{"compound": "tungsten rhenium oxide (WReO₆)", "system": "2D form", "method": "PBEsol", "remark": "without LO-TO splitting", "highest phonon wavenumber at q = 0 (without LO–TO splitting) [cm^-1]": 1051}
{"compound": "cubic Sc₃BPb", "space_group": "No. 221", "method": "PBE", "lattice parameter a [angstrom]": 4.686, "ρ [g/cm³]": 5.694, "average nearest-neighbor distance [angstrom]": 2.537, "lab value": "a = 4.622 Å (diffraction)"}
{"compound": "tetragonal copper indium selenide (CuInSe₂)", "space_group": "No. 115", "system": "at 1 GPa", "method": "PET-MAD-S 1.6 (machine-learned potential)", "V/N [A^3/atom]": 24.2, "lab value": "CuInSe2 (I-42d) at ambient pressure: volume = 24.29 Å³/atom (diffraction)"}
{"compound": "CuPt-ordered GaP₀.₅As₀.₅", "space_group": "No. 160", "method": "PBE0@PBE", "theoretical VBM–CBM gap [eV]": 2.47, "lab value": "GaP0.5As0.5 (alloy, F-43m): band gap = 2.05 eV"}
{"compound": "GaAlPSb", "space_group": "P3m1", "method": "MACE-MPA-0 (machine-learned potential)", "minimum optical phonon frequency ω_min at the Γ point (imaginary modes negative) [cm^-1]": 65.75}
{"compound": "orthorhombic Fe₃Co₄PtPd₄ intermetallic", "space_group": "No. 25", "system": "-2.25% equibiaxial strain in (010), other strain components zero", "method": "PBEsol", "average nearest-neighbor distance [angstrom]": 2.529, "min. Pd–1NN distance [angstrom]": 2.489, "first-shell Pd bond distance (max.) [angstrom]": 2.610}
{"compound": "hexagonal BP", "space_group": "No. 187", "method": "LDA", "theoretical lowest direct band-gap energy E_dir [eV]": 0.668, "lab value": "BP (F-43m): smallest direct gap = 4.25 eV (film, photo- and electroreflectance)"}
{"compound": "monoclinic rubidium calcium hafnium selenide (Rb₂CaHfSe₄)", "space_group": "No. 12", "system": "under uniaxial strain of +3.6% in the [100] direction", "method": "PBEsol", "strain energy [meV atom⁻¹]": 6.340, "σ (uniaxial, tension positive) [GPa]": 2.026}
{"compound": "GeSi2N4", "space_group": "P21/m", "system": "-3% biaxial strain in the (001) plane", "method": "PBE0@PBE", "theoretical VBM–CBM gap [eV]": 5.99}
{"compound": "Li3Cl2F", "space_group": "I4/mmm", "method": "MS2", "V/N [A^3/atom]": 14.6}
{"compound": "rhombohedral titanium carbide (Ti₈C₅)", "space_group": "No. 166", "method": "PBEsol", "lattice parameter a [angstrom]": 6.075, "c [angstrom]": 14.73, "ρ [g/cm³]": 4.689, "average nearest-neighbor distance [angstrom]": 2.097, "min. C–1NN distance [angstrom]": 2.087, "first-shell C bond distance (max.) [angstrom]": 2.145, "lab value": "a = 6.115, c = 14.9 Å (trigonal ordered)"}
{"compound": "trigonal Ti₃Mo₃C₂N₄", "space_group": "No. 156", "method": "r²SCAN", "ρ [g/cm³]": 7.003, "average nearest-neighbor distance [angstrom]": 2.148, "lattice parameter a [angstrom]": 2.928, "c [angstrom]": 16.33, "average distance from the Ti site to its 6 nearest neighbors [angstrom]": 2.139}
{"compound": "trigonal ordered W₀.₂₅Mo₀.₇₅S₁.₇₅Se₀.₂₅", "space_group": "No. 156", "system": "under uniaxial strain of -4.5% in the [11̄00] direction", "method": "GLLB-SC", "theoretical lowest direct band-gap energy E_dir [eV]": 1.718}
{"compound": "cubic lead nickel tungsten oxide (Pb₂NiWO₆)", "space_group": "No. 225", "method": "mBJ", "total magnetic moment per atom [μB per atom]": 0.20}
{"compound": "tetragonal PtAg₂Ir₃ intermetallic", "space_group": "No. 99", "method": "PET-OMat-S (machine-learned potential)", "V/N [A^3/atom]": 15.7}
{"compound": "cubic copper bromide (CuBr)", "space_group": "No. 225", "method": "PBEsol", "longitudinal sound velocity vl (polycrystalline) [km/s]": 3.651, "aggregate shear-wave velocity VS [km/s]": 1.535, "Debye temperature from elastic constants [K]": 195.7, "lab value": "CuBr (F-43m): longitudinal speed of sound = 3.33 km/s (single crystal, low temperature, resonant Brillouin scattering), Debye temperature = 207 K (300 K)"}
{"compound": "orthorhombic ordered Mg₀.₇₅Cd₀.₁₂₅Zn₀.₁₂₅O", "space_group": "No. 65", "method": "MACE-MPA-0 (machine-learned potential)", "K0 [GPa]": 148}
{"compound": "h-BN", "system": "(0001) in-plane biaxial strain of +1.5%", "method": "LDA", "theoretical lowest direct band-gap energy E_dir [eV]": 3.277, "lab value": "BN (hexagonal (h-BN), P63/mmc): smallest direct gap = 6.45 eV (film, doped, 300 K, photocurrent excitation spectroscopy)"}
{"compound": "trigonal Pt₃SSe₅", "space_group": "No. 156", "system": "(0001) in-plane biaxial strain of +2%", "method": "LDA", "V/N [A^3/atom]": 19.1}
{"compound": "ordered InTe₀.₅Se₀.₂₅S₀.₂₅", "system": "2D form, uniaxial strain εxx = +1.5%, x ∥ shortest lattice vector", "method": "HSE06@PBE", "theoretical VBM–CBM gap [eV]": 1.53}
{"compound": "orthorhombic GaSBr", "space_group": "No. 59", "method": "PBE", "theoretical lowest direct band-gap energy E_dir [eV]": 1.504}
{"compound": "InAl5N6", "space_group": "Cm", "method": "SevenNet-0 (machine-learned potential)", "V/N [A^3/atom]": 11.5}
{"compound": "monoclinic MgSc₂GeO₆", "space_group": "No. 14", "system": "at 5 GPa", "method": "r²SCAN", "lattice parameter a [angstrom]": 4.975, "cell length b [angstrom]": 5.304, "c [angstrom]": 8.860, "ρ [g/cm³]": 4.834, "average nearest-neighbor distance [angstrom]": 1.925, "min. O–1NN distance [angstrom]": 1.854}
{"compound": "trigonal AuCuSn₂ intermetallic", "space_group": "No. 164", "system": "under uniaxial strain of -2.4% in the [0001] direction", "method": "TPSS", "N(E) within ~0.2 eV of EF [states/eV per atom]": 0.314, "Fermi-surface average of vF [10⁵ m/s]": 11.70}
{"compound": "hexagonal titanium arsenide (TiAs)", "space_group": "No. 194", "method": "MS2", "N(E) within ~0.2 eV of EF [states/eV per atom]": 0.407}
{"compound": "tetragonal NbRu₂Al intermetallic", "space_group": "No. 123", "system": "under uniaxial strain of +1.2% in the [100] direction", "method": "LDA", "theoretical VBM–CBM gap [eV]": 0.00}
{"compound": "tetragonal strontium zirconium niobium oxide (Sr₂ZrNbO₆)", "space_group": "No. 123", "method": "PBE", "V/N [A^3/atom]": 14.0}
{"compound": "tetragonal thulium cobalt boride (TmCo₄B₄)", "space_group": "No. 137", "method": "PBE", "ΔEf [eV/atom]": -0.52}
{"compound": "hexagonal titanium boride (TiB₂)", "space_group": "No. 191", "system": "at the lattice parameters of HfB₂", "method": "PBEsol", "N(E) within ~0.2 eV of EF [states/eV per atom]": 0.152, "Fermi-surface average of vF [10⁵ m/s]": 4.308, "direction-averaged Drude plasma frequency [eV]": 3.379, "in-plane Drude plasma frequency [eV]": 3.424, "ħω_p,c [eV]": 3.288, "⟨ρλ⟩ (orientational average) [10⁻¹⁶ Ω m²]": 24.71}
{"compound": "orthorhombic ordered Ta₀.₂₅Nb₀.₇₅N", "space_group": "No. 42", "method": "r²SCAN", "N(E) within ~0.4 eV of EF [states/eV per atom]": 0.083}
{"compound": "cubic Cu", "space_group": "No. 225", "system": "under uniaxial strain of +2.4% in the [111] direction, other dimensions fixed", "method": "CHGNet 0.3.0 (machine-learned potential)", "strain energy [meV atom⁻¹]": 5.104, "σ (uniaxial, tension positive) [GPa]": 5.440}
{"compound": "HfTi2MoSi8", "space_group": "Pm", "method": "r²SCAN", "N(E) within ~0.4 eV of EF [states/eV per atom]": 0.401}